Q: What does PBE+U give for Mn2PCl (space group R-3m) (at 1.5 GPa)?
A: The largest atomic spin magnetic moment is 4.316 Bohr magnetons.

Q: What does LDA give for MnPS3 (space group C2/m, no. 12) (+2.25% uniaxial strain along [010])?
A: The largest atomic spin magnetic moment is 4.345 Bohr magnetons.
In experiments on unstrained MnPS3 (C2/m), the ordered moment is 4.43 μB (for Mn, by neutron diffraction).

Q: What does PBE give for GdYBi2 (space group R-3m) (on the lattice of GdYSb2)?
A: The largest atomic spin magnetic moment is 6.770 Bohr magnetons.

Q: What does PBEsol give for GeNi2O4 (space group Fd-3m, no. 227) (spins ferromagnetic)?
A: The largest atomic spin magnetic moment is 1.538 Bohr magnetons.
In experiments on GeNi2O4 (spinel, Fd-3m), the ordered moment is 2.2 μB (for Ni, neutron diffraction).

Q: What does r2SCAN give for Mn3O16RuSr8 (space group I4/mmm, no. 139)?
A: The largest atomic spin magnetic moment is 3.250 Bohr magnetons.

Task: estimate the PBE result for CdMnSe2 (space group C2/m, no. 12) (+1% biaxial strain in the (010) plane, other dimensions held).
Answer: largest atomic spin magnetic moment 4.600 Bohr magnetons

Task: estimate the PBE+U result for Ba3Mn2O9V (space group R-3m, no. 166).
Answer: largest atomic spin magnetic moment 3.580 Bohr magnetons

Task: estimate the HSE06 result for MnO6Sr2Ti (space group P4/mmm, no. 123) (remark: not the ground state).
Answer: largest atomic spin magnetic moment 2.784 Bohr magnetons

Q: What does optB88-vdW give for MnSe2Zn (space group P-3m1, no. 164)?
A: The largest atomic spin magnetic moment is 4.490 Bohr magnetons.

Q: What does HSE06 give for NaY2FeO6 (space group R-3) (-1.5% uniaxial strain along [0001])?
A: The largest atomic spin magnetic moment is 2.678 Bohr magnetons.

Task: estimate the PBE+U result for Cr4O13V2 (space group Fmmm, no. 69).
Answer: largest atomic spin magnetic moment 2.430 Bohr magnetons

Q: What does r2SCAN give for KCuNiO2 (space group Cmcm)?
A: The largest atomic spin magnetic moment is 1.100 Bohr magnetons.

Q: What does PBEsol+U give for MnRb2Se2 (space group Ibam, no. 72)?
A: The largest atomic spin magnetic moment is 4.521 Bohr magnetons.

Q: What does AM05 give for HfNbO8VZr (space group I-4, no. 82) (at 4.5 GPa)?
A: The largest atomic spin magnetic moment is 1.417 Bohr magnetons.

Q: What does r2SCAN give for CsF5K2Ni (space group P4/mbm, no. 127)?
A: The largest atomic spin magnetic moment is 1.720 Bohr magnetons.

Task: estimate the r2SCAN result for In3MnO8Sr2 (space group P21, no. 4).
Answer: largest atomic spin magnetic moment 3.660 Bohr magnetons

Q: What does PBEsol give for Al2NiTi (space group Fm-3m, no. 225) (at 4.5 GPa) (remark: doubtful)?
A: The largest atomic spin magnetic moment is 0.120 Bohr magnetons.

Task: estimate the HSE06 result for CrNiSe2 (space group P-3m1, no. 164) (remark: doubtful).
Answer: largest atomic spin magnetic moment 3.476 Bohr magnetons

Task: estimate the HSE06@PBE result for double perovskite La2LiO6Ru (-1.5% biaxial strain in the (010) plane).
Answer: largest atomic spin magnetic moment 1.911 Bohr magnetons
When unstrained La2LiO6Ru (P21/c) is measured, the ordered moment is 2.2 μB (for Ru, give or take 0.2, by neutron diffraction).

Task: estimate the PBE result for CdMnTe2 (space group Pmn21, no. 31) (remark: not the ground state).
Answer: largest atomic spin magnetic moment 4.193 Bohr magnetons

Task: estimate the PBEsol result for InNi2O6Y (space group R3, no. 146).
Answer: largest atomic spin magnetic moment 0.360 Bohr magnetons

Task: estimate the PBE+U result for Fe2O13V4 (space group Fmmm, no. 69).
Answer: largest atomic spin magnetic moment 4.090 Bohr magnetons

Task: estimate the RPBE result for CoF4Li (space group P21/c, no. 14) (-2% uniaxial strain along [100]) (remark: not the ground state).
Answer: largest atomic spin magnetic moment 3.104 Bohr magnetons
Measurements on CoF4Li (P21/c) find an ordered moment of 3.62 μB (for Co, at 2 K, by neutron diffraction, on a powder).

Task: estimate the HSE06 result for Gd2O2Se (space group P-3m1, no. 164) (+1.5% uniaxial strain along [0001], other dimensions held).
Answer: largest atomic spin magnetic moment 6.875 Bohr magnetons

Task: estimate the PBE+U result for Cu3Fe2O6V (space group P-3m1, no. 164).
Answer: largest atomic spin magnetic moment 4.290 Bohr magnetons

Task: estimate the r2SCAN result for Hg2V2OF6 (space group I41/amd).
Answer: largest atomic spin magnetic moment 2.260 Bohr magnetons

Q: What does PBE give for AgFe6Ge4 (space group R-3m, no. 166)?
A: The largest atomic spin magnetic moment is 2.060 Bohr magnetons.

Task: estimate the PBE+U result for CaMn3PtO6 (space group R-3c).
Answer: largest atomic spin magnetic moment 4.600 Bohr magnetons

Task: estimate the PBEsol result for Ni3O6Te (space group R3, no. 146) (spins alternating (10-10) planes).
Answer: largest atomic spin magnetic moment 1.446 Bohr magnetons and total energy relative to the FM-initialised calculation -40.90 meV per Ni atom
In experiments on Ni3O6Te (R3), the ordered moment is 2.03 μB (for Ni, neutron powder diffraction).

Q: What does WC give for Li4Mn3NiO8 (space group R-3m) (remark: not the ground state)?
A: The largest atomic spin magnetic moment is 2.030 Bohr magnetons.

Q: What does PBEsol give for CrLiSSe (space group Cm, no. 8)?
A: The largest atomic spin magnetic moment is 2.716 Bohr magnetons.

Task: estimate the PBEsol result for FeLiO4P (space group Pnma, no. 62) (-3% biaxial strain in the (001) plane) (remark: not the ground state).
Answer: largest atomic spin magnetic moment 3.570 Bohr magnetons, E(ε) − E(0) 12.91 meV atom⁻¹ and direction-averaged in-plane stress σ_ip (positive for tension) -6.553 GPa
Experiment gives unstrained FeLiO4P (Pnma) an ordered moment of 4.09 μB (for Fe).